Formula  Symmetry  Case  lab value  Method  Remark  Result
IrMnPt6  #139  (001)-plane biaxial strain: -1.2%  -  DFT-r2SCAN  -  out-of-plane strain ε_⊥ for the (001) orientation 1.420 %
Co12Mo2TaW  #187  -  -  DFT-r2SCAN  -  atomic volume 11.4 Å³/atom
KAg3F6  Cmmm  -  -  SOGGA  -  atomic volume 16.2 Å³/atom
Co2Ni2Ru3  #12  -  -  MACE-MPA-0 (machine-learned potential)  without LO-TO splitting  highest Γ-point phonon frequency 221 1/cm
CdPb6S7  #139  -  -  PET-OMat-S (machine-learned potential)  -  softest optical mode frequency at q = 0 (negative if unstable) -72.86 1/cm
Fe2IrPt3Rh3  #8  (010)-plane biaxial strain: +1.5%  -  mBEEF  not the ground state  magnetization M 0.89 μB/atom
C16H16N2Se4  #2  constrained to the C16H16N2S4 lattice  -  r2SCAN+D3(BJ)  doubtful  harmonic mean of the directional hole effective masses 4.268 m0
CRe2Si2Y2  #12  -  -  DFT-r2SCAN  -  atomic volume 17.1 Å³/atom
Be2GeSiAs4  P1  -  -  PET-OMAD-S (machine-learned potential)  -  bulk modulus B 72 GPa
Co2S2SeSn  #12  -  -  DFT-HSE06  -  theoretical bandgap 0.00 eV
Co2Au6Ni  Fmmm  -  -  PET-OMat-S (machine-learned potential)  -  formation energy 0.13 eV per atom
FeNa2O6Ru  #148  -  -  r2SCAN+SOC  -  DOS within ~0.2 eV of E_F 0.448 states/eV per atom; maximum local spin moment 2.781 Bohr magnetons; largest orbital moment magnitude on any atom 0.038 Bohr magnetons
PdSiZr  #189  -  -  DFT-PBEsol  -  DOS within ~0.2 eV of E_F 0.437 states/eV per atom
Au  #225  uniaxially strained by -2.4% along [110]  -  DFT (LDA)  -  DOS within ~0.2 eV of E_F 0.281 states/eV per atom; mean magnitude of the group velocity on the Fermi surface 13.50 10⁵ m/s
Ag3KRb2Sb2  #166  -  -  MACE-MPA-0 (machine-learned potential)  -  atomic volume 34.7 Å³/atom
FeMnSe2  #115  -  -  TM  -  DOS within ~0.2 eV of E_F 0.489 states/eV per atom; mean magnitude of the group velocity on the Fermi surface 3.504 10⁵ m/s; spin polarization P close to the Fermi level 35.10 %; maximum local spin moment 2.178 Bohr magnetons
Ba2O7Ru2  #227  -  -  DFT-PBEsol  -  atomic volume 13.5 Å³/atom
C4H6I2N2Zn  #63  under 1 GPa  -  r2SCAN+D3(BJ)  -  softest optical mode frequency at q = 0 (negative if unstable) -195.1 1/cm
ScAgSn2Se4  P1  -  -  PET-OMat-S (machine-learned potential)  -  atomic volume 25.3 Å³/atom
Al4AsGa2Sb5  #156  -  -  GAM  -  G_Hill 29.86 GPa; Hill Young's modulus E_H 73.11 GPa; elastic stiffness constant C11 87.78 GPa; elastic stiffness constant C12 25.44 GPa; elastic stiffness constant C13 19.23 GPa; elastic stiffness constant C33 94.41 GPa
ScAg2BiS4  P2/m  -  -  PBE0  -  theoretical bandgap 2.19 eV
La2Zr2O7  Fd-3m  -1% biaxial strain in the (001) plane  unstrained La2Zr2O7 (Fd-3m): volume = 14.35 Å³/atom (diffraction)  DFT-r2SCAN  -  atomic volume 14.2 Å³/atom
Sr3Ru2O7  I4/mmm  +5.4% shear strain between [110] and [001]  -  DFT-PBEsol  -  DOS within ~0.4 eV of E_F 0.472 states/eV per atom; spin polarization P close to the Fermi level -14.26 %; maximum local spin moment 0.994 Bohr magnetons; E_strained − E_unstrained 7.417 meV atom⁻¹; shear stress 3.435 GPa
C6H4ClN3  #2  under 1.5 GPa  -  HSE06+D3(BJ)  -  theoretical bandgap 3.66 eV
CLi2P2  #139  -  -  AM05  -  atomic volume 24.0 Å³/atom
Mg2NiPdO6  R3  -  -  DFT-HSE06  -  atomic volume 9.8 Å³/atom
GeSi5W3  #107  -  -  DFT-r2SCAN  -  theoretical bandgap 0.00 eV
MgZn3Se4  P3m1  -  -  LDA+U  -  effective mass of electrons 0.11 m0
Co2MoPt  #123  -  -  DFT-PBEsol  -  formation energy -0.10 eV per atom
FeNb2V3  #166  (0001)-plane biaxial strain: +0.8%  -  DFT (LDA)  -  DOS within ~0.2 eV of E_F 0.942 states/eV per atom
Al4CoCu2  #12  (001)-plane biaxial strain: +3%  -  MACE-MPA-0 (machine-learned potential)  -  atomic volume 13.7 Å³/atom
CoNi12Sn3  #123  -  -  DFT-r2SCAN  -  DOS within ~0.4 eV of E_F 0.796 states/eV per atom; spin polarization P close to the Fermi level -42.26 %; maximum local spin moment 2.161 Bohr magnetons